PbSrTi₂O₆ [No. 123], pressurized to 4 GPa by mBJ -> calculated smallest direct gap 2.701 eV
rock-salt VN [Fm-3m], at 16 GPa by DFT-LDA -> density of states within about 0.2 eV of the Fermi level 0.724 states/eV per atom, mean Fermi velocity 4.933 10⁵ m/s
V₂WFe [No. 225] by HSE06 hybrid DFT -> volume 12.9 Å³/atom
BaYSe₂H [No. 123], in the unit cell of BaYSe₂F by HSE06 hybrid DFT -> mean distance to the nearest neighbour 2.692 Å, mean distance from the H site to its 2 nearest neighbours 2.174 Å
Hf5AlRh4 [P4/mmm], at 4.5 GPa by r2SCAN meta-GGA -> change in volume -2.604 %
SiClF₃ [No. 36], pressurized to 3 GPa by rVV10 (remark: doubtful) -> hole mass (harmonic mean over directions) 2.841 m_e
SO₃ [No. 14], -2% uniaxial strain parallel to [001] by r2SCAN+D3(BJ) -> lattice constant a 6.053 Å, lattice constant b 4.035 Å, lattice constant c 8.644 Å, density 2.671 g/cm³, mean distance to the nearest neighbour 1.457 Å, shortest distance from S to its first shell of neighbours 1.401 Å [measured: SO3 (P21/c): a = 6.2, b = 4.06, c = 9.31 Å (X-ray diffraction, on the paper's own axes); unstrained SO3 (asbestos-like form, P21/c): density 2.42 g/cm³]
PdAg2Sn4 [C2/m] by OFR2 -> calculated band gap 0.00 eV